When CaNiGe2O6 (C2/c) is calculated with r2SCAN+U, the maximum sphere-projected spin moment is 1.72 μ_B. In the lab, it shows an ordered moment of 2.09 μB (for Ni, 1.4 K, neutron powder diffraction).
When Zr2CoP (Amm2, #38) is calculated with r²SCAN, the maximum sphere-projected spin moment is 1.31 μ_B.